Crystal & Symmetry & Functional & Result & experimental value \\
\hline
NiSO4·H2O & C2/c & r2SCANh & cell length a 6.749 Å; unit-cell parameter b 7.663 Å; c lattice constant 7.384 Å; interaxial angle β 116.79 deg & a = 6.829, b = 7.605, c = 7.463 Å (monoclinic kieserite type (alpha), single crystal, 293 K, C2/c setting, single-crystal XRD, on the paper's own axes) \\
Lu$_5$Sn$_3$ & P6$_3$/mcm, #193 & r2SCAN meta-GGA & cell length a 8.717 Å; c lattice constant 6.356 Å & - \\
cubic CsPbCl3 & Pm-3m & rVV10 & cell length a 5.676 Å & a = 5.605 Å (cubic) \\
o-SiP & - & DFT (PBE) & cell length a 3.533 Å; unit-cell parameter b 20.571 Å; c lattice constant 15.636 Å & a = 3.526, b = 20.563, c = 13.666 Å (293 K, diffraction, on the paper's own axes) \\
beta-NaBH$_4$ & P4$_2$/nmc, #137 & r2SCAN+D4 & cell length a 4.276 Å; c lattice constant 5.790 Å & a = 4.354, c = 5.907 Å (tetragonal, 78 K, body-centred cell, X-ray diffraction) \\
green phase BaTm$_2$CuO$_5$ & - & revPBE+D3 & cell length a 12.032 Å; unit-cell parameter b 5.608 Å; c lattice constant 7.061 Å & a = 12.101, b = 5.628, c = 7.079 Å (diffraction, on the paper's own axes) \\
RbBiGeS$_4$ & P2$_1$/c, #14 & r2SCAN meta-GGA & cell length a 6.667 Å; unit-cell parameter b 6.919 Å; c lattice constant 18.107 Å; interaxial angle β 108.02 deg & - \\
Nb & Im-3m & rVV10 & cell length a 3.337 Å & a = 3.3 Å (body-centred cubic, 300 K, X-ray diffraction) \\
Na$_2$O$_2$ & P-62m, #189 & HSE06+D3 & cell length a 6.064 Å; c lattice constant 4.364 Å & a = 6.22, c = 4.47 Å (hexagonal) \\
tetragonal perovskite PbTiO$_3$ & - & revPBE+D3 & cell length a 3.888 Å; c lattice constant 4.251 Å & a = 3.903, c = 4.154 Å (tetragonal perovskite, 293 K) \\
PrLuSe3 & Cmcm & AM05 & cell length a 3.998 Å; unit-cell parameter b 12.954 Å; c lattice constant 9.881 Å & a = 4.005, b = 12.996, c = 9.865 Å (single crystal, 193 K, single-crystal X-ray diffraction, on the paper's own axes) \\
CuHg(SeO$_3$)$_2$ & P2$_1$/c, #14 & r2SCAN0 & cell length a 7.539 Å; unit-cell parameter b 10.385 Å; c lattice constant 7.479 Å; interaxial angle β 95.10 deg & - \\
BaV$_6$O$_{11}$ & P6$_3$/mmc, #194 & r2SCANh & cell length a 5.814 Å; c lattice constant 13.283 Å & - \\
σ-Ta$_2$Al & P4$_2$/mnm, #136 & r2SCAN+D4 & cell length a 9.888 Å; c lattice constant 5.180 Å & a = 9.828, c = 5.232 Å (Nb2Al type) \\
Ag7PbP3S12 & P21/c & SCAN & cell length a 10.835 Å; unit-cell parameter b 9.868 Å; c lattice constant 21.299 Å; interaxial angle β 118.97 deg & - \\
BaCuSF & P4/nmm, #129 & HSE06+D3 & cell length a 4.044 Å; c lattice constant 8.909 Å & a = 4.123, c = 9.033 Å \\
cristobalite-type BPO$_4$ & I-4, #82 & r2SCAN meta-GGA & cell length a 4.357 Å; c lattice constant 6.661 Å & a = 4.341, c = 6.653 Å (H0_7) \\
CoP & Pnma & HSEsol & cell length a 4.981 Å; unit-cell parameter b 3.189 Å; c lattice constant 5.446 Å & a = 5.076, b = 3.281, c = 5.599 Å (diffraction, on the paper's own axes) \\
CeMoO$_4$Cl & Pc, #7 & SCAN & cell length a 9.566 Å; unit-cell parameter b 5.823 Å; c lattice constant 7.841 Å; interaxial angle β 90.12 deg & - \\
t-ZrO$_2$ & - & B3LYP & cell length a 3.621 Å; c lattice constant 5.287 Å & a = 5.11 Å (tetragonal, face-centred fluorite-type cell) \\
Ba$_2$YCu$_3$O$_7$ & Pmmm, #47 & BEEF-vdW & cell length a 3.837 Å; unit-cell parameter b 3.960 Å; c lattice constant 11.887 Å & a = 3.814, b = 3.881, c = 11.639 Å (diffraction, on the paper's own axes) \\
B2 IrAl & Pm-3m & B3LYP & cell length a 3.017 Å & a = 2.987 Å (B2, Ir-rich, nominal 49 at.% Al, powder metallurgy alloy, XRD) \\
Ba5Ta4O15 & P-3m1 & DFT (PBE) & cell length a 5.839 Å; c lattice constant 11.953 Å & a = 5.776, c = 11.82 Å (5H) \\
Bi$_3$O$_4$Cl & C2/c, #15 & MS2 & cell length a 19.211 Å; unit-cell parameter b 5.684 Å; c lattice constant 5.701 Å; interaxial angle β 106.29 deg & - \\